DFT results

Pb₂SbVO₆ (Amm2, no. 38), ε_[010] = +2%, uniaxial | HSE06 | calculated energy band gap: 0.00 eV
2H delafossite copper aluminum oxide, at 12 GPa | HSEsol | calculated energy band gap: 3.66 eV
magnesium oxide (P4₂/mnm, no. 136) | HSE06 | calculated energy band gap: 5.12 eV [expt.: MgO (Fm-3m): band gap 7.77 eV]
B20 iron monosilicide, ε_[111] = -1.5%, uniaxial | GW (G0W0 from PBE) (remark: doubtful: the step to a band edge, which was taken from another method's bands, may not hold here) | calculated energy band gap: 0.15 eV [expt.: unstrained FeSi (B20 cubic chiral, P213): band gap 0.06 eV (single crystal, electrical resistivity)]
LaPt₂Ge₂ (I4/mmm, no. 139), at 8 GPa | AM05 | calculated energy band gap: 0.00 eV [expt.: LaPt2Ge2 (P21/c) at ambient pressure: band gap 0 eV (a metal, no gap)]
Al₄P₃As (P4̄m2, no. 115), (001) plane strained biaxially by +2.25% | GW (G0W0 from PBEsol) | calculated energy band gap: 1.94 eV
InGaAlN₃ (Cm, no. 8), ε_[100] = +2.4%, uniaxial | PBE | calculated energy band gap: 1.10 eV
In3AlGa2Se6, sheet, +2.4% biaxial strain in its plane | rVV10 | calculated energy band gap: 1.00 eV
Pt₄MgPb (P6̄m2, no. 187), at 10 GPa | SCAN | calculated energy band gap: 0.00 eV
YInSc₂Al₂N₆ (C2, no. 5), ε_[010] = +0.8%, uniaxial | LDA | calculated energy band gap: 1.43 eV
tetragonal strontium carbide (I4/mmm, no. 139) | LDA | calculated energy band gap: 1.29 eV
CdHgTe₂ (Cm, no. 8), Cm ordered phase, 56% dissimilar pairs | PBE (remark: doubtful: the gap is so narrow that the bands may be crossed or inverted) | calculated energy band gap: 0.12 eV